[DFT (r2SCAN)] MnIr8 in No. 139: shortest Ir–Ir bond length = 2.69 Å, distance between the nearest manganese and iridium atoms = 2.70 Å
[DFT (r2SCAN)] Sr7ZrSi6O21 in R-3: average partial charge on strontium by Bader partitioning = 1.67 e, average partial charge on zirconium by Bader partitioning = 2.77 e, average partial charge on silicon by Bader partitioning = 3.31 e, average partial charge on oxygen by Bader partitioning = -1.63 e
[DFT (r2SCAN)] MgGaAl in No. 187: average partial charge on magnesium by Bader partitioning = 1.55 e, average partial charge on gallium by Bader partitioning = -1.60 e, average partial charge on aluminum by Bader partitioning = 0.05 e
[DFT (r2SCAN)] Sm-type Y: volume per atom = 33.5 A^3/atom; vs experimental value: Y (P63/mmc): volume = 33.01 Å³/atom (diffraction)